Calculated properties

Compound & Space group & Method & Remark & Result & experiment \\
\hline
V$_2$NaO$_4$ & Ama2, orthorhombic & r2SCAN+U & - & maximum on-site magnetic moment 1.12 μ_B; saturation magnetisation μ_0M_s 0.00 T; min(E$_{non}$-FM) − E$_{FM}$ -37 meV per magnetic atom & - \\
Mn$_7$O$_8$ & C2, monoclinic & r2SCAN+U & - & maximum on-site magnetic moment 4.01 μ_B; saturation magnetisation μ_0M_s 0.30 T; min(E$_{non}$-FM) − E$_{FM}$ -129 meV per magnetic atom & - \\
MnHgBr$_4$ & R-3m, rhombohedral & r2SCAN+rVV10 & - & maximum on-site magnetic moment 4.53 μ_B; saturation magnetisation μ_0M_s 0.35 T; min(E$_{non}$-FM) − E$_{FM}$ 0.0 meV per magnetic atom & - \\
CoBr$_2$ & I-42d, tetragonal & r2SCAN+U & - & maximum on-site magnetic moment 2.59 μ_B; saturation magnetisation μ_0M_s 0.00 T; min(E$_{non}$-FM) − E$_{FM}$ -24 meV per magnetic atom & CoBr2 (hexagonal, P-3m1): ordered moment = 2.8 μB (for Co, neutron diffraction) \\
FeCsO$_2$ & Ima2, orthorhombic & r2SCAN+U & - & maximum on-site magnetic moment 3.67 μ_B; saturation magnetisation μ_0M_s 0.00 T; min(E$_{non}$-FM) − E$_{FM}$ -348.4 meV per magnetic atom & FeCsO2 (Pbca): ordered moment = 3.9 μB (for Fe, neutron powder diffraction) \\
WCrF$_6$ & C2/m, monoclinic & r2SCAN+U & - & maximum on-site magnetic moment 2.36 μ_B; saturation magnetisation μ_0M_s 0.00 T; min(E$_{non}$-FM) − E$_{FM}$ -28 meV per magnetic atom & - \\
TiMnF$_5$ & C2/c, monoclinic & r2SCAN+U & - & maximum on-site magnetic moment 4.18 μ_B; saturation magnetisation μ_0M_s 0.00 T; min(E$_{non}$-FM) − E$_{FM}$ -7 meV per magnetic atom & - \\
Cu$_2$O$_4$Se & C2/m, monoclinic & r²SCAN & - & maximum on-site magnetic moment 0.62 μ_B; saturation magnetisation μ_0M_s 0.00 T & Cu2O4Se (P213): net moment = 0.143 μB/atom (at 2 K, by SQUID magnetometry, on a single crystal); Cu2O4Se (cubic chiral, P213): ordered moment = 0.92 μB (for Cu, 20 K, neutron powder diffraction) \\
CoUC$_2$ & P4/nmm, tetragonal & r²SCAN & - & maximum on-site magnetic moment 1.01 μ_B; saturation magnetisation μ_0M_s 0.00 T; modulus of the electron spin polarization P(E$_F$) 0.0 %; min(E$_{non}$-FM) − E$_{FM}$ -71.2 meV per magnetic atom & - \\
Sr2FeAlO5 & Ima2 & r2SCAN+U & - & maximum on-site magnetic moment 3.70 μ_B; saturation magnetisation μ_0M_s 0.00 T; min(E$_{non}$-FM) − E$_{FM}$ -140.2 meV per magnetic atom & - \\
CuFe$_3$Sb$_{12}$ & R-3, rhombohedral & r²SCAN & the magnetic order is undecided & maximum on-site magnetic moment 1.63 μ_B; saturation magnetisation μ_0M_s 0.03 T; modulus of the electron spin polarization P(E$_F$) 47 %; min(E$_{non}$-FM) − E$_{FM}$ 2 meV per magnetic atom & - \\
perovskite KCoF3 & Pm-3m & r2SCAN+U & - & maximum on-site magnetic moment 2.63 μ_B; saturation magnetisation μ_0M_s 0.00 T; min(E$_{non}$-FM) − E$_{FM}$ -51 meV per magnetic atom & ordered moment = 3.3 μB (perovskite, for Co) \\